{"compound": "CuC4ONH7Cl", "space_group": "C2/m", "system": "electrons", "method": "HSE06 with spin–orbit coupling", "thermopower at 900 K for a doping level of 1e+18 cm⁻³ [μV K⁻¹]": -763, "thermopower at 900 K for a doping level of 1e+19 cm⁻³ [μV K⁻¹]": -564, "thermopower at 900 K for a doping level of 1e+20 cm⁻³ [μV K⁻¹]": -366, "thermopower at 900 K for a doping level of 1e+21 cm⁻³ [μV K⁻¹]": -165}
{"compound": "LiGeNbO5", "space_group": "Pnma", "expt.": "volume 12.18 Å³/atom (diffraction)", "method": "DFT (r2SCAN)", "cell volume per atom [Å3/atom]": 12}
{"compound": "Bi3TaO7", "space_group": "C2221", "method": "DFT (r2SCAN)", "refractive index for light polarized along the a axis": 2.432, "refractive index for polarisation parallel to the b-axis": 2.482, "refractive index for light polarized along the c axis": 2.441}
{"compound": "MnGe2Te4", "space_group": "R-3m", "method": "r2SCAN+rVV10", "shortest Ge–Te bond length [Å]": 2.75, "shortest Mn–Te bond length [Å]": 2.77}
{"compound": "IrGa3", "space_group": "P42/mnm", "system": "electrons in the conduction band", "method": "r2SCAN with spin–orbit coupling", "remark": "The undoped crystal's own electrons and holes change the coefficient by 10 μV/K or more up to 10¹⁹ per cm³ at 300 K, up to 10²⁰ at 600 K and up to 10²⁰ at 900 K, and the second set's often at heavier doping and lower temperature too. Those values, of which some even have their sign reversed, hang on the gap, and on giving electrons and holes the same relaxation time. HSE06 gives these bands no gap", "thermopower at 900 K for a doping level of 1e+18 cm⁻³ [μV K⁻¹]": -39, "thermopower at 900 K for a doping level of 1e+19 cm⁻³ [μV K⁻¹]": -44, "thermopower at 900 K for a doping level of 1e+20 cm⁻³ [μV K⁻¹]": -93, "thermopower at 900 K for a doping level of 1e+21 cm⁻³ [μV K⁻¹]": -121}
{"compound": "Han purple (BaCuSi2O6)", "space_group": "I41/acd", "system": "at T = 600 K", "method": "DFT (r2SCAN)", "v_median of heat carriers along the axis of largest κ [km s⁻¹]": 1.7, "median lifetime of heat-carrying phonons along the direction of highest thermal conductivity [ps]": 0.49}
{"compound": "C10H14CuIS2", "space_group": "C2/m", "system": "positive charge carriers (holes)", "method": "HSE06 with spin–orbit coupling", "remark": "The holes are so heavy that they may hop rather than move in bands, which the calculation assumes", "thermopower at 900 K for a doping level of 1e+18 cm⁻³ [μV K⁻¹]": 721, "thermopower at 900 K for a doping level of 1e+19 cm⁻³ [μV K⁻¹]": 523, "thermopower at 900 K for a doping level of 1e+20 cm⁻³ [μV K⁻¹]": 323, "thermopower at 900 K for a doping level of 1e+21 cm⁻³ [μV K⁻¹]": 112}
{"compound": "BiPtSbO6", "space_group": "P-31c", "method": "DFT (r2SCAN)", "root-mean-square displacement of Bi along one axis at 0 K [Å]": 0.031, "root-mean-square displacement of Pt along one axis at 0 K [Å]": 0.026, "root-mean-square displacement of Sb along one axis at 0 K [Å]": 0.030, "root-mean-square displacement of O along one axis at 0 K [Å]": 0.055}